First-principles data

vdW-DF-cx run on rock-salt ScN (Fm-3m) finished: bulk elastic modulus = 206 GPa; vs measured: bulk modulus = 221 GPa (powder, synchrotron XRD in a diamond anvil cell to 53.9 GPa)
GGA-PBEsol run on BaFe2P2I2 (Immm), +1% uniaxial strain along [100] finished: V/N = 26 Å³ per atom
optB88-vdW run on CMoNTi2W (Imm2, #44), under biaxial strain of +1.5% in the (001) plane finished: density of states N(E) averaged over approximately EF ± 0.2 eV = 0.871 states/eV per atom, total energy per atom referenced to zero strain = 7.440 meV per atom, half-trace of the in-plane stress tensor (compression negative) = 5.713 GPa
DFT-LDA run on cubic BaTiO3 (Pm-3m), -3.6% uniaxial strain along [110] finished: calculated bandgap energy = 1.5 eV; vs measured: unstrained BaTiO3 (Pm-3m): band gap = 3.41 eV (thermal gap from high-temperature equilibrium conductivity (above 600 C), conductivity minimum vs PO2)
GGA-PBE run on Al2O6SnSr (P-3m1, #164) finished: effective mass of electrons = 0.38 mₑ
WC run on Ni3PdSi2Sn2 (Pm, #6), under biaxial strain of -1% in the (001) plane finished: V/N = 15 Å³ per atom
GGA-PBEsol run on PZT 50/50 (Pmm2, #25), under biaxial strain of -2.25% in the (001) plane finished: a = 3.917 angstrom, b = 7.755 angstrom, unit-cell parameter c = 4.483 angstrom, mass density = 7.918 g cm⁻³, average nearest-neighbour interatomic distance = 2.020 angstrom, d_min(O–first shell) = 1.752 angstrom
PBE+rVV10L run on NbC (P-6m2) finished: V/N = 12 Å³ per atom; vs measured: NbC (Fm-3m): volume = 11.16 Å³/atom (diffraction)
GGA-PBE run on AlInO4Zn (R3m, #160) finished: mass density = 5.537 g cm⁻³, average nearest-neighbour interatomic distance = 1.969 angstrom, a = 3.295 angstrom, unit-cell parameter c = 25.96 angstrom, average Zn-site bond length (4 nearest neighbors) = 2.004 angstrom
r2SCAN meta-GGA run on Cs2I6InK (Fm-3m, #225), under biaxial strain of -2.4% in the (001) plane finished: V/N = 47 Å³ per atom
DFT-LDA run on manganese ditelluride (Pa-3, #205) finished: magnetization M = 0.4 μB per atom
GFN1-xTB (tight binding) run on platinum(II) sulfide (P42/mmc, #131), under biaxial strain of -2% in the (001) plane (remark: doubtful: it relaxed to a cell whose proportions differ from the given one's by over 8%) finished: total energy per atom referenced to zero strain = 3.911 meV per atom, half-trace of the in-plane stress tensor (compression negative) = -1.576 GPa
GW (G0W0@PBE) run on BiOF (R-3m), -1.2% biaxial strain in the (0001) plane finished: calculated minimum direct band gap = 4.221 eV; vs measured: unstrained BiOF (P4/nmm): band gap = 3.93 eV (powder, diffuse reflectance)
HSE06 hybrid DFT run on baddeleyite (zirconia) finished: calculated minimum direct band gap = 5.291 eV; vs measured: smallest direct gap = 5.3 eV (monoclinic, electron energy loss spectroscopy)
PBE0@PBE run on ilmenite-type MgGeO3 (R-3), at 6 GPa finished: calculated bandgap energy = 6.8 eV; vs measured: MgGeO3 (Pbca) at ambient pressure: optical gap = 5.68 eV (polycrystal, 295 K, diffuse reflectance)
r2SCAN meta-GGA run on MoN2Ta (P63/mmc, #194), +1.5% biaxial strain parallel to (10-10), zero out-of-plane strain finished: average nearest-neighbour interatomic distance = 2.212 angstrom, d_min(Mo–first shell) = 2.243 angstrom, maximum distance from Mo to its first-shell neighbors = 2.251 angstrom
r2SCAN meta-GGA run on Ag2MnTiF8 (I-4) finished: magnetization M = 0.4 μB per atom
HSEsol+SOC run on BN2Sc (R3m, #160) finished: calculated minimum direct band gap = 3.883 eV
r2SCAN meta-GGA run on Sr8VGe2O14 (C2) finished: largest on-site spin moment = 0.940 Bohr magnetons
GGA-PBE run on Al2Cd2InO8Sc (Pm, #6), at 6 GPa finished: calculated minimum direct band gap = 1.738 eV
PBE0@PBE run on SSb2Te2, atomically thin sheet finished: calculated bandgap energy = 2.1 eV
r2SCAN meta-GGA run on Hg2SSe (P-4m2), on the lattice of Cd2SSe finished: average nearest-neighbour interatomic distance = 2.582 angstrom, average Hg-site bond length (4 nearest neighbors) = 2.603 angstrom
PET-OMat-S (machine-learned potential) run on YSn3 (Fm-3m), at 3 GPa finished: V/N = 27 Å³ per atom
DFT-LDA run on CdHgS2 (P3m1, #156), under biaxial strain of +1.6% in the (10-10) plane (remark: without LO-TO splitting) finished: highest optical phonon frequency at Γ = 304 cm^-1
GGA-PBEsol run on AlInMnNi (P4/mmm, #123) finished: magnetization M = 0.6 μB per atom
PET-OMat-S (machine-learned potential) run on As3In4Sb (Amm2, #38), -4.5% biaxial strain parallel to (001), zero out-of-plane strain finished: total energy per atom referenced to zero strain = 43.71 meV per atom, half-trace of the in-plane stress tensor (compression negative) = -5.474 GPa
GGA-PBEsol run on Br3Cl3Cs2Pb2 (P-4m2, #115) finished: hole effective mass (harmonic mean over directions) = 0.155 mₑ, total-energy difference E − E(ordered Pmmm) = 6.535 meV per atom
GGA-PBE run on HfZrSi2O8 (C222), on the lattice of HfZrTi2O8 finished: effective mass of electrons = 0.50 mₑ
revPBE run on NbSi (Cmmm) finished: density of states N(E) averaged over approximately EF ± 0.2 eV = 0.523 states/eV per atom, average band velocity magnitude at EF = 7.162 10⁵ m/s
PBE+D3(BJ) run on S3SeVW (P3m1, #156), under biaxial strain of +0.8% in the (0001) plane finished: a = 3.203 angstrom, unit-cell parameter c = 12.07 angstrom, mass density = 6.350 g cm⁻³, average nearest-neighbour interatomic distance = 2.399 angstrom, d_min(W–first shell) = 2.416 angstrom, maximum distance from W to its first-shell neighbors = 2.418 angstrom
GGA-PBEsol run on C3Ge5Si8 (Pm, #6) finished: V/N = 17 Å³ per atom
DFT-LDA run on GaInSe2 (R3m, #160), under biaxial strain of -1.6% in the (0001) plane finished: V/N = 25 Å³ per atom